Computed values

When a (100) surface slab of Ni$_{4}$Pd$_{4}$Rh (about 8 Å thick (on the ordered crystal's own axes), with Au for the outermost Ni) is calculated with r2SCAN, the average DOS within approximately ±0.2 eV of the Fermi level is 0.910 states/eV per atom, the spin polarisation near the Fermi level is -70.37 % and the largest local magnetic moment (spin contribution) is 1.071 Bohr magnetons.
When substitutional tungsten on the yttrium site in monoclinic YPS (P2$_{1}$/m) (1 in 8) is calculated with optB88-vdW (remark: doubtful), the calculated max. energy gap near E$_{F}$ is 3.035 eV.
When the (100) face of tetragonal W$_{8}$Nb (I4/mmm) (4.8 Å film) is calculated with HSE06, the workfunction is 3.9 eV.
When the (10$\bar{1}$1) face of μ-phase Ni$_{7}$Ta$_{6}$ (8.2 Å film) is calculated with HISS, the calculated electronic band gap is 0.0 eV.
We ran vdW-DF-C09 on neutral bismuth on the gold site (site 2 of 4) in monoclinic BiCu$_{4}$Au$_{8}$ (C2/m) (26-atom cell, from the pure elements) (remark: doubtful: it includes the strain energy of another functional's geometry) and found that its formation energy E$_{f}$ is 0.3 eV.
When substitutional tin on the aluminum site (2-fold site) in hexagonal Al$_{9}$Ni$_{2}$Ba (P6/mmm) (1 in 18) is calculated with MACE-MPA-0 (machine-learned potential), the energy of substitution is 0.9 eV.
We ran PBEsol on neutral titanium on the indium site in tetragonal InPdTiMg (P4mm) (32-atom cell, from the pure elements) and found that its formation energy E$_{f}$ is 0.2 eV.
We ran HSE06 on a neutral sulfur monovacancy (5-fold site) in tetragonal Sn$_{4}$S$_{5}$ (I4/m) (36-atom cell) and found that its average DOS within approximately ±0.4 eV of the Fermi level is 0.047 states/eV per atom.
We ran WC on tetragonal SnInRh$_{2}$ (I4/mmm) and found that its average volume per atom is 17 Å^3/atom.
We ran r2SCAN on substitutional arsenic on the sulfur site in monoclinic AlCuSSe (Cc) (1 in 10) and found that its energy of substitution is 2.2 eV.
When TaNb14Sb (P4/mmm) is calculated with r2SCAN+SOC, the average DOS within approximately ±0.4 eV of the Fermi level is 1.105 states/eV per atom.
We ran PET-OMAD-S (machine-learned potential) on orthorhombic Al$_{2}$Cu$_{2}$PtPd$_{3}$ (Fmm2) and found that its G$_{VRH}$ is 65.09 GPa, its aggregate Young's modulus Y (VRH) is 173.7 GPa, its maximum phonon frequency at Γ (simulation cell) is 342.9 cm⁻¹, its mixing energy relative to Pt$_{2}$CuAl and Pd$_{2}$CuAl in the Pmmm structure is -7.475 meV per atom, its ν (Hill average) is 0.335 and its aggregate compressional wave velocity V$_{P}$ is 4.942 km s⁻¹.
When the (101) face of tetragonal Mo$_{3}$VTa$_{2}$ (P4/mmm) (9.0 Å film) is calculated with r2SCAN, the ⟨d$_{NN}$⟩ is 2.616 Å, the geometric slab thickness excluding atomic radii is 7.691 Å and the shortest interatomic contact is 2.461 Å.
When the neutral antimony self-interstitial in hexagonal Ti$_{6}$CSb$_{2}$ (P$\bar{6}$2m) (27-atom cell, from the pure elements) is calculated with HSE06 (remark: doubtful: it includes the strain energy of another functional's geometry), the formation energy E$_{f}$ is 0.7 eV.
We ran WC on substitutional aluminum on the germanium site in monoclinic TiZr$_{2}$GeO$_{8}$ (P2) (1 in 4) (remark: doubtful: it includes the strain energy of another functional's geometry) and found that its energy of substitution is -1.7 eV.
When BeZnS2 (Pmn21) is calculated with WC, the calculated electronic band gap is 2.7 eV.
When a neutral Mn-on-Mg antisite in Mg2MnIr5B2 (P4/mbm) (40-atom cell) is calculated with PBEsol (remark: not the ground state), the average DOS within approximately ±0.4 eV of the Fermi level is 0.398 states/eV per atom, the spin polarisation near the Fermi level is 43.66 %, the M$_{tot}$ per cell is 15.72 Bohr magnetons and the largest local magnetic moment (spin contribution) is 3.770 Bohr magnetons.
We ran r2SCAN on the (100) surface of Mg2YGa4 (C2/c) (8.1 Å film) and found that its workfunction is 3.9 eV.
When substitutional lithium on the titanium site (site 1 of 2) in orthorhombic barium metatitanate (C222$_{1}$) (1 in 6) is calculated with r2SCAN, the energy of substitution is 10.1 eV.
We ran r2SCAN on the (11$\bar{2}$0) face of rhombohedral V$_{3}$HfC$_{4}$ (R$\bar{3}$m) (4.5 Å film) and found that its ⟨d$_{NN}$⟩ is 2.038 Å, its geometric slab thickness excluding atomic radii is 3.145 Å and its shortest interatomic contact is 1.945 Å.
We ran PET-OMAD-S+D3(BJ) (machine-learned potential) on trigonal AsSeCl (P3m1) and found that its average volume per atom is 22 Å^3/atom.
We ran OFR2 on the (001) face of tetragonal PtRh (P4/nmm) (7.7 Å film) and found that its workfunction is 5.5 eV.
When substitutional nitrogen on the oxygen site (site 15 of 15) in orthorhombic Al$_{10}$Ge$_{2}$O$_{19}$ (Cmc2$_{1}$) (1 in 38) is calculated with SCAN+rVV10, the M$_{tot}$ per cell is 1 Bohr magnetons and the largest local magnetic moment (spin contribution) is 0.576 Bohr magnetons.
When a neutral Y-on-Mg antisite (site 1 of 2) in Mg2Y3 (P4/mmm) (40-atom cell) is calculated with r2SCAN, the average DOS within approximately ±0.4 eV of the Fermi level is 1.190 states/eV per atom.
We ran PBEsol on a (11-20) film of LaScP2 (about 12 Å thick (on the ordered crystal's own axes)) and found that its length of lattice vector a is 6.853 Å, its b-axis length is 6.896 Å, its ⟨d$_{NN}$⟩ is 2.670 Å and its out-of-plane distance between the outermost atoms is 10.03 Å.
We ran PET-OMat-S (machine-learned potential) on cubic InFe$_{2}$Nb (Fm$\bar{3}$m) (remark: without LO-TO splitting) and found that its highest-frequency Γ mode without LO–TO splitting is 233 cm⁻¹.
When the (001) face of pyrite cobalt disulphide (10.8 Å film) is calculated with PBEsol, the workfunction is 4.8 eV.
We ran optPBE-vdW on the (110) face of tetragonal HfY$_{4}$N$_{5}$ (I4/m) (21.3 Å film) and found that its workfunction is 2.3 eV.
When P substituting for Se (site 1 of 2) in Pb2SeTe (P4/mmm) (1 in 6) is calculated with HSE06, the calculated max. energy gap near E$_{F}$ is 0.614 eV and the calculated E$_{LUMO}$ − E$_{HOMO}$ is 0.000 eV. Measurements on undoped PbSe0.5Te0.5 (alloy, Fm-3m) find a band gap of 0.3 eV (300 K, optical gap).
We ran PBEsol on the (10$\bar{1}$0) face of rhombohedral Ni$_{3}$PdSc$_{4}$ (R$\bar{3}$m) (3.9 Å film) and found that its surface energy γ is 1.6 J/m2.
When orthorhombic NiMg$_{2}$SO$_{3}$ (Amm2) is calculated with r2SCAN, the heat of formation is -1.9 eV atom⁻¹.
When a neutral oxygen monovacancy in a sheet of CaO$_{4}$Cl$_{2}$ (28-atom cell) is calculated with HISS (remark: doubtful), the E$_{vac}$ − E$_{VBM}$ is 6.2 eV.